[DFT (PBE)] CdZn3S3Se (space group Cm): lattice parameter along the a axis = 14.78 angstrom, b = 3.970 angstrom, unit cell dimension c = 6.908 angstrom, mass per unit volume = 4.480 g/cc, average nearest-neighbor distance ⟨dNN⟩ = 2.393 angstrom, conventional unit cell angle β = 117.8 degrees
[TPSS] C₂HfW (space group #227): DOS within ~0.4 eV of EF = 0.331 states/eV per atom
[DFT-LDA] rock-salt SrS (space group Fm-3m): direction-averaged optical dielectric constant = 4.995, isotropically averaged refractive index n(λ → ∞) = 2.235, Δn (ne − no) = 0.000; vs experiment: electronic permittivity = 4.4 (rock-salt), refractive index = 2.11 (at 590 nm)
[MACE-MPA-0 (machine-learned potential)] GeO₃Ti (space group #99): V/N = 13.5 Å³ per atom
[rev-vdW-DF2] Ge2SbBiS5 (space group P3m1): V/N = 22.8 Å³ per atom
[r2SCAN meta-GGA] Pt3Cd4 (space group C2/m): V/N = 20.4 Å³ per atom
[DFT (PBEsol)] wurtzite SZn, started as wurtzite: enthalpy of formation = -0.82 eV/atom; vs experiment: SZn (phase not stated): formation enthalpy = -48.5 kcal/mol (298 K)
[PBE+D3] ordered In₀.₅Ga₀.₅Se (space group #160): lowest zone-center optical phonon frequency (negative if imaginary) = 46.95 cm-1
[PBE0] wurtzite CdTe, -2% biaxial strain in the (11-20) plane: theoretical lowest direct band-gap energy E_dir = 2.189 eV; vs experiment: CdTe (P63mc): band gap = 1.47 eV (film, UV-Vis absorption)
[DFT (PBEsol)] VSiC2 (space group P3m1): enthalpy of formation = 0.03 eV/atom
[PBE+D3] AsBr₄Li (space group #12): theoretical VBM–CBM gap = 1.93 eV
[DFT (PBEsol)] AuBi₈Pd (space group #21), -1.5% uniaxial strain along [010]: distance from Bi to its farthest first-shell neighbor = 3.608 angstrom, average transverse strain = 0.490 %
[DFT (PBEsol)] As₄Ba₃I₄P₂ (space group #156): DOS within ~0.4 eV of EF = 0.637 states/eV per atom
[DFT (PBE)] Cd3SeTe2 (space group I-4m2): bulk modulus B0 = 40 GPa
[DFT (PBE)] WMoO6 (space group P21/m): V/N = 14.5 Å³ per atom
[PET-OMAD-S (machine-learned potential)] ordered Ge₀.₇₅Si₀.₂₅ (space group #187), -1.5% uniaxial strain along [0001]: V/N = 21.8 Å³ per atom